DFT results

Q: What does r2SCAN give for Sr14Sn3As12 (R3) (gap: HSE06, wavelength: 589, thickness: 500)?
A: The theoretical EP at the smallest direct gap is 0.10 eV.

Task: estimate the r2SCAN result for Zr21S8 (I4/m).
Answer: elongation of the Wulff shape 1.06, flatness of the equilibrium crystal shape 1, percentage of total facet area from the dominant form in the equilibrium morphology 22 %, Wulff-averaged surface energy 1.60 J m-2, 5 nm particle formation energy -0.778 eV atom⁻¹ and degree of sphericity of the equilibrium crystal habit 0.96

Q: What does r2SCAN+rVV10 give for C6H6ON2S2 (P21/c)?
A: The mean atomic volume is 11.2 A^3/atom.

Q: What does r2SCAN give for the (011) surface of Pr3Cu4Si4 (Immm)?
A: The work function is 3.35 eV.

Q: What does r2SCAN+rVV10 give for YZn2 (Fd-3m)?
A: The bulk modulus B is 79 GPa.

Q: What does r2SCAN give for a (1 1 0)-oriented ScTi8Nb8Sb7O48 surface (P1)?
A: The surface formation energy is 0.88 J m-2.

Q: What does RPA, on RPBE's structures give for the (0001) surface of ZnAl2 (P-3m1)?
A: The OH adsorption energy E_ads calculated within the random-phase approximation (RPA) is -0.68 eV.

Q: What does r2SCAN+rVV10 give for InGeTe2 (R-3m)?
A: The magnetic moment per atom is 0.00 μB per atom.

Task: estimate the a learned potential, on slabs that it relaxed and DFT didn't result for Ni6InAs (P4/mmm) (face: (0 0 1)).
Answer: Wulff-averaged surface energy from slabs optimized by a machine learning interatomic potential without DFT relaxation 1.92 J m-2, area fraction of the dominant facet family in the Wulff shape (MLIP-relaxed slabs, no DFT relaxation) 54 %, equilibrium crystal shape (ECS) flatness (slabs relaxed by ML potential, not DFT) 1.04, elongation of the Wulff polyhedron based on surface slabs relaxed by a machine-learned force field instead of DFT 1, sphericity of the equilibrium crystal shape from slabs relaxed with a machine-learning potential rather than DFT 0.94 and A({001})/A_total in the Wulff construction (slabs relaxed by MLIP only, not DFT) 5.3 %

Task: estimate the the study of adsorption in the RPA (on RPBE's orbitals and structures) result for a (1 1 2)-oriented ThRuSi3 surface (I4mm) (sites: 2).
Answer: RPA energy of CO bound to a single surface atom minus that at its lowest-energy other site 0.03 eV

Q: What does r2SCAN give for Zr2CdN (P63/mmc)?
A: The bulk modulus B is 129 GPa.

Task: estimate the HSE06 result for HgCd5O6 (C2/m).
Answer: theoretical minimum direct band gap 0.33 eV and theoretical electronic band gap Eg with SOC included 0.24 eV

Q: What does r2SCAN give for a (1 0 -1)-oriented K8Ag8Bi7GaCl40 surface (P-1)?
A: The surface formation energy is 0.14 J m-2.

Task: estimate the r2SCAN result for a (1 0 0)-oriented CoRu3Sn surface (Cm).
Answer: ΔE_H* (r2SCAN) -0.31 eV, ΔE_N* (r2SCAN) -0.74 eV and r2SCAN-calculated ΔΔE_ads(H − N) 0.423 eV

Q: What does r2SCAN give for ZrMoMn (Cmcm)?
A: The density is 7.89 g/cm3, the ΔE vs. competing phases is 52 meV/atom, the cohesive energy of the solid is 4.95 eV atom⁻¹ and the total DOS at the Fermi energy is 0.75 per eV per atom.

Q: What does r2SCAN give for Be as a dilute alloying solute in CsCl-type iron monosilicide?
A: The Be solution energy E_sol is -1.11 eV, the Be dissolution enthalpy under solute-saturated conditions is -0.83 eV and the relaxation volume of the Be solute is -3.8 Å^3.

Q: What does r2SCAN give for Sc5Zr3N8 (R-3m)?
A: The mean atomic volume is 11.6 A^3/atom.

Task: estimate the PBEsol result for A15 V3Ge (Pm-3n).
Answer: bulk modulus B 202 GPa
When it is measured, the bulk modulus is 169.2 GPa (298 K, adiabatic).

Task: estimate the the study of a defect in DD-RSH-CAM (with r2SCAN+rVV10's lattice and size correction) result for antisite P on the In sublattice (PIn) in In3AsP2 (Cc).
Answer: donor ionisation energy EC − ED calculated with DD-RSH-CAM 0.12 eV and DD-RSH-CAM depth of the defect's deepest level from the nearer band edge 0.22 eV

Q: What does r2SCAN give for Zr2GeN (P63/mmc)?
A: The theoretical electronic band gap is 0.00 eV.

Q: What does r2SCAN give for Ce2(CN2)NCl (Cmmm)?
A: The mean atomic volume is 17.5 A^3/atom.
In the lab, Ce2(CN2)NCl (Cmmm) shows a volume of 17.88 Å³/atom (293 K, diffraction).

Q: What does r2SCAN+rVV10 give for TiV2WSb4O20 (P2)?
A: The magnetic moment per atom is 0.00 μB per atom.

Q: What does HSE06 give for Cu2CdSnTe4 (I-42m)?
A: The theoretical electronic band gap is 0.71 eV.

Q: What does r2SCAN give for a neutral N vacancy in Mo3PdPtN (P213)?
A: The ΔM_tot per vacancy is 0.00 μ_B.